Calculated properties

ZrTiSe4 (space group P-3m1); LDA; V/N: 21.9 Å³/atom; vs lab value: ZrTiSe4 (P2/m): volume 23.13 Å³/atom (diffraction)
IrPtCo$_{2}$Si$_{4}$ (space group Pm), (1+1) SL; PBE; ρ$_{calc}$: 9.653 g/cm³; mean NN distance: 2.312 angstrom; a-axis lattice constant: 5.368 angstrom; cell parameter along the b axis: 3.268 angstrom; c: 6.055 angstrom; conventional-cell β: 90.23 °
VNbO$_{4}$ (space group I-4m2); r2SCAN; density of states within about 0.4 eV of the Fermi energy: 0.318 states/eV per atom; DOS spin polarization near E$_{F}$: 84.93 %; largest local magnetic moment (spin contribution): 1.777 Bohr magnetons
Ni7Si4 (space group P-6m2); MACE-MPA-0 (machine-learned potential); formation energy per atom: -0.47 eV/atom
MoO3 (space group P4/nmm); PBE (remark: doubtful: it includes the strain energy of another functional's geometry); formation energy per atom: -1.92 eV/atom; vs lab value: MoO3 (Pnma): formation enthalpy -756.1 kJ/mol (298 K)
ordered ZnS0.25Se0.25Te0.5 (space group P4mm); MACE-MPA-0 (machine-learned potential); formation energy per atom: -0.32 eV/atom
Zn$_{2}$SeS (space group P3m1), (2+2) SL; Stillinger-Weber (force field); V/N: 21.3 Å³/atom
Mg$_{2}$Zn$_{2}$S$_{3}$Te (space group Pmm2); PET-MAD-S 1.6+D3(BJ) (machine-learned potential); formation energy per atom: -1.20 eV/atom
Cd3ZnTeSSe2 (space group Pm), 3 + 3 superlattice; PBEsol (remark: doubtful: the cells may differ in a second way, such as a distortion that only some of them made, so their differences needn't come from the stated change); harmonic average of the effective mass of holes over crystal directions: 0.222 m0
ScInGa$_{2}$O$_{6}$ (space group P-3m1), (1+1) SL; WC; electron band mass: 0.29 m0
MgSc$_{2}$O$_{4}$ (space group I4/mmm); r2SCAN; electron band mass: 0.83 m0
CuAgIn$_{2}$S$_{4}$ (space group P-4m2), (1+1) SL; r2SCAN+D4 (remark: doubtful: it includes the strain energy of another functional's geometry); formation energy per atom: -0.64 eV/atom
In$_{2}$AlGaO$_{6}$ (space group R3); MACE-MPA-0 (machine-learned potential); formation energy per atom: -2.11 eV/atom
Sr$_{2}$MgZnF$_{8}$ (space group P4/mmm), (2+2) SL; PBEsol; V/N: 13.0 Å³/atom
Bi$_{2}$Te$_{3}$, free-standing 2D crystal, bilayer, parallel stacking, Te over Te; HSE06@PBE; VBM depth below vacuum: 5.31 eV
MoSe$_{2}$, free-standing 2D crystal, bilayer, parallel stacking, Se over Se; PBE+D2; VBM depth below vacuum: 5.33 eV
PbSnTeSe (space group P4/mmm); PBEsol; V/N: 29.9 Å³/atom
PbI$_{2}$, free-standing 2D crystal, bilayer, 180° twist, I on top of I; HSE03; theoretical VBM–CBM gap: 2.99 eV
Co2Pd2GeSi3 (space group Pm); LDA; V/N: 13.0 Å³/atom
EuCd$_{2}$As$_{2}$ (space group P-3m1); PBE; density of states within about 0.4 eV of the Fermi energy: 0.566 states/eV per atom; DOS spin polarization near E$_{F}$: 77.45 %; largest local magnetic moment (spin contribution): 6.599 Bohr magnetons
InGaS$_{2}$, free-standing 2D crystal; HSE06@PBE (remark: doubtful); VBM depth below vacuum: 7.07 eV
BiSbSe$_{2}$Te, free-standing 2D crystal; r2SCAN+D3(BJ); theoretical smallest valence-to-conduction band gap at the same k-point: 1.378 eV
PbSiSn$_{2}$ (space group R3m); PBE+D3(BJ); theoretical VBM–CBM gap: 0.00 eV
WSSe, sheet, two layers, parallel, Se over W; r2SCAN+rVV10 (remark: doubtful); E$_{vac}$ − E$_{CBM}$: 4.80 eV
CoPdNi$_{2}$ (space group P2/m); PBEsol; density of states within about 0.4 eV of the Fermi energy: 1.346 states/eV per atom; DOS spin polarization near E$_{F}$: -69.55 %; largest local magnetic moment (spin contribution): 1.778 Bohr magnetons
rutile HfO2 (space group P42/mnm); r2SCAN; ρ$_{calc}$: 9.398 g/cm³; mean NN distance: 2.078 angstrom; a-axis lattice constant: 4.816 angstrom; c: 3.206 angstrom; average distance d$_{avg}$ from Hf to the 6 nearest atoms: 2.080 angstrom; vs lab value: HfO2 (phase not stated): density 10.108 g/cm³ (X-ray diffraction)
KTlPb2I6 (space group C2/m), 2 + 2 superlattice; PBEsol; electron band mass: 0.36 m0
MoS$_{2}$, free-standing 2D crystal, bilayer, 180° twist, S on top of S; LDA; E$_{vac}$ − E$_{CBM}$: 4.36 eV
TiSnSi$_{2}$Ge$_{4}$ (space group P222$_{1}$), (2+2) SL; PBE; ρ$_{calc}$: 4.346 g/cm³; mean NN distance: 2.477 angstrom; a-axis lattice constant: 6.152 angstrom; cell parameter along the b axis: 11.24 angstrom; c: 5.674 angstrom; average distance d$_{avg}$ from Sn to the 4 nearest atoms: 2.695 angstrom
Cu$_{3}$TeSe (space group P4mm), (1+1) SL; PBEsol; formation energy per atom: -0.09 eV/atom
Hf2CN (space group P4/nmm), 4 + 4 superlattice; PET-OMat-S (machine-learned potential); V/N: 12.1 Å³/atom
CdSiSeTe$_{2}$, free-standing 2D crystal, bilayer, 0° twist, Te atop Si; PBEsol (remark: doubtful); workfunction: 4.48 eV